Calculated properties

We ran PBE0@PBE on a sheet of PbSnO2 [P4/nmm] (2 layers) and found that its EA is 1.75 eV.

We ran r2SCAN on the (001) barium dihydride surface [Pnma] (film thickness 11.6 Å) and found that its E_vac − E_VBM is 3.82 eV.

When a Mg atom occupying a Ga lattice site (MgGa) in GaIn3O6 [R3] (1 out of 4) is calculated with LDA (remark: doubtful), the total spin moment per cell is 0.285 μ_B and the maximum spin magnetic moment on a single atom is 0.021 μ_B.

We ran PBE on Zn3SSeTe [P3m1] and found that its elastic modulus C13 is 31.16 GPa, its elastic modulus C33 is 106.0 GPa, its elastic modulus C44 is 23.01 GPa, its Poisson's ratio (Voigt–Reuss–Hill average) is 0.290, its longitudinal sound velocity vl (polycrystalline) is 4.262 km/s and its transverse wave speed cT in a polycrystalline solid is 2.316 km/s.

We ran LDA on a two-dimensional structure of chromium(III) oxide chloride and found that its maximum spin magnetic moment on a single atom is 3.043 μ_B.

We ran SCAN on ThFeB4 [Cmmm] (remark: doubtful: it includes the strain energy of another functional's geometry) and found that its enthalpy of formation is -0.50 eV per atom.

We ran r2SCAN+SOC on a (100) film of NbMo5 (about 8 Å thick ({111} on the underlying cubic axes)) and found that its average DOS within approximately ±0.2 eV of the Fermi level is 0.759 states/eV per atom.

When SnIn3Au2 [R3m] is calculated with r2SCAN, the average DOS within approximately ±0.4 eV of the Fermi level is 0.350 states/eV per atom.

We ran r2SCAN on a neutral Cd interstitial (Cd_{i}) in Zn2CdO3 [Cmc2_1] (24-atom supercell) and found that its calculated largest energy gap near the Fermi level is 0.453 eV and its calculated HOMO-LUMO energy gap ΔEHL is 0.453 eV.

We ran LDA on the (10-10) surface of NiAs-type NiTe [P63/mmc] (6.9 Å film) and found that its calculated bandgap is 0.00 eV.

When the (110) Bi2Sn2Ni3 surface [C2/m] (film thickness 7.7 Å) is calculated with LDA, the work function is 4.42 eV.

We ran PBE+D3(BJ) on a film with its surfaces parallel to the (001) planes of dicalcium cuprate (~12 Å thick, outermost Ca replaced by Sr) and found that its work function is 2.04 eV.

When SnAlCuO4 [Imma] is calculated with r2SCAN (remark: doubtful), the average DOS within approximately ±0.4 eV of the Fermi level is 0.197 states/eV per atom and the degree of spin polarisation around EF is -52.32 %.

We ran PBE on the (11-20) alpha-lithium metaaluminate surface [R-3m] (film thickness 7.1 Å) and found that its EA is 2.42 eV.

We ran PBEsol on the (100) monoclinic sodium nickelate surface (film thickness 7.5 Å) and found that its net magnetization is 0.25 Bohr magnetons per atom.

We ran PBEsol on the (101) dinickel boride surface [I4/mcm] (film thickness 8.0 Å) and found that its specific surface energy is 2.66 J/m².

We ran HSE06+D3(BJ) on the (11-20) AlTlPAs surface [P3m1] (film thickness 8.2 Å) and found that its calculated smallest valence-to-conduction band gap at the same k-point is 1.672 eV.

We ran HSE06@PBE on a two-dimensional structure of W2SeTe3 [C2/m] (2L) and found that its EA is 3.17 eV.

We ran PET-OMat-S (machine-learned potential) on the (110) tetragonal lanthanum orthovanadate surface (film thickness 7.9 Å) and found that its specific surface energy is 0.62 J/m².

We ran PBE on SnTiHf2O8 [P2] (remark: doubtful) and found that its me* is 1.30 m0.

When the (010) surface of MgZn3O4 [Amm2] (4.0 Å film) is calculated with PBEsol+D3(BJ), the work function is 5.62 eV.

We ran PET-MAD-S 1.6+D3(BJ) (machine-learned potential) on rhombohedral molybdenum(IV) sulfide and found that its modulus of rigidity (Hill average) is 40.71 GPa, its E_Hill is 99.55 GPa, its elastic modulus C11 is 241.6 GPa, its elastic modulus C12 is 72.13 GPa, its elastic modulus C13 is 7.65 GPa and its elastic modulus C33 is 50.43 GPa. As measured, it has a C33 of 48.32 GPa (3-layer polytype, Raman interlayer breathing modes). As measured, MoS2 (phase not stated) has a Young's modulus of 270 GPa (ultrathin 2D layer).

We ran PBEsol on the (010) TiHfSiGe surface [Pm] (film thickness 9.2 Å) and found that its mean NN distance is 2.536 Å, its film thickness (nucleus to nucleus) is 7.779 Å and its shortest nearest-neighbor distance is 2.459 Å.

When the (11-20) Cu2La surface [P6/mmm] (film thickness 10.7 Å) is calculated with SevenNet-0 (machine-learned potential), the specific surface energy is 0.97 J/m².